Simulation summary

1. ordered In0.5Ga0.5P (Pmn2_1, No. 31): CHGNet 0.3.0 (machine-learned potential) volume per atom 23.1 Å3/atom
2. AlNi (P4/mmm, No. 123): r2SCAN meta-GGA (remark: doubtful) volume per atom 11.7 Å3/atom [lab value: AlNi (Pm-3m): volume 11.96 Å³/atom (diffraction)]
3. TiTaVN3 (C2): GGA-PBEsol volume per atom 9.5 Å3/atom
4. VWSi4 (C2/m, No. 12): GGA-PBEsol volume per atom 13.0 Å3/atom
5. Na2TiWO6 (R3): GGA-PBE volume per atom 11.7 Å3/atom
6. CdHgZnS3 (Cm): Stillinger-Weber (force field) volume per atom 23.1 Å3/atom
7. TiCu6Ni (Pmm2, No. 25): r2SCAN meta-GGA volume per atom 11.9 Å3/atom
8. RbKH2In2B2P4O18 (P1, No. 1): GGA-PBE volume per atom 12.8 Å3/atom
9. rutile iridium dioxide: SevenNet-0 (machine-learned potential) volume per atom 11.0 Å3/atom [lab value: volume 10.68 Å³/atom (diffraction)]
10. Sc3In2GaN6 (P3m1): GGA-PBE volume per atom 14.5 Å3/atom
11. LiGaSe2 (R3m): GGA-PBE volume per atom 24.2 Å3/atom [lab value: LiGaSe2 (Pna21): volume 22.98 Å³/atom (diffraction)]
12. γ-caesium lead iodide (Pnma, No. 62): GGA-PBE volume per atom 48.0 Å3/atom [lab value: volume 44.39 Å³/atom (293 K, diffraction)]
13. ordered Cd0.5Zn0.5Se (P3m1, No. 156): PET-OMat-S (machine-learned potential) volume per atom 26.7 Å3/atom
14. SnHf2GeO8 (P2): GGA-PBEsol volume per atom 11.2 Å3/atom
15. BAl3P4 (Cc, No. 9): PET-OMat-S (machine-learned potential) volume per atom 18.3 Å3/atom
16. ordered Si0.125Ge0.875 (R3, No. 146): MACE-MPA-0 (machine-learned potential) volume per atom 21.2 Å3/atom
17. Na2LiSbO4 (P-6m2, No. 187): GGA-PBEsol volume per atom 13.1 Å3/atom
18. AlIn3O6 (R3): SevenNet-l3i5 (machine-learned potential) volume per atom 12.0 Å3/atom
19. caesium bismuth bromide perovskite: GGA-PBEsol volume per atom 38.0 Å3/atom [lab value: volume 38.79 Å³/atom (diffraction)]
20. cubic boron monoarsenide: PET-OMAD-S+D3(BJ) (machine-learned potential) volume per atom 13.3 Å3/atom [lab value: volume 13.63 Å³/atom (diffraction)]
21. GeSi5 (P3m1, No. 156): DFT-LDA volume per atom 19.9 Å3/atom
22. Lu8Te (P-62m, No. 189): GGA-PBE volume per atom 28.7 Å3/atom [lab value: volume 28.74 Å³/atom (diffraction)]
23. cubic barium titanium oxide: GGA-PBE volume per atom 13.1 Å3/atom [lab value: volume 13.61 Å³/atom (diffraction)]
24. wurtzite aluminium nitride: GGA-PBEsol volume per atom 10.5 Å3/atom [lab value: volume 10.43 Å³/atom (diffraction)]
25. Sr2PdAu3Ge4 (C222): GGA-PBEsol volume per atom 20.6 Å3/atom
26. MgZnSiO4 (C2/m, No. 12): GGA-PBE volume per atom 10.9 Å3/atom
27. TiGe2O6 (C2, No. 5): rigid-ion Morse (force field) volume per atom 17.6 Å3/atom
28. Li4Ca4SbPAs2 (Fmm2): PET-OMAD-S (machine-learned potential) volume per atom 21.4 Å3/atom
29. rhombohedral graphite (C) (R-3m): rev-vdW-DF2 volume per atom 8.7 Å3/atom [lab value: volume 8.74 Å³/atom (diffraction)]
30. macedonite (lead titanium oxide): LDA+U (remark: doubtful: it relaxed to a cell whose proportions differ from the given one's by over 8%) volume per atom 12.0 Å3/atom [lab value: volume 12.62 Å³/atom (298 K, diffraction)]
31. La2LiAg3 (R-3m, No. 166): PET-OMAD-S (machine-learned potential) volume per atom 22.0 Å3/atom
32. Sr2ZrRuO6 (I4/m, No. 87): GGA-PBEsol volume per atom 12.8 Å3/atom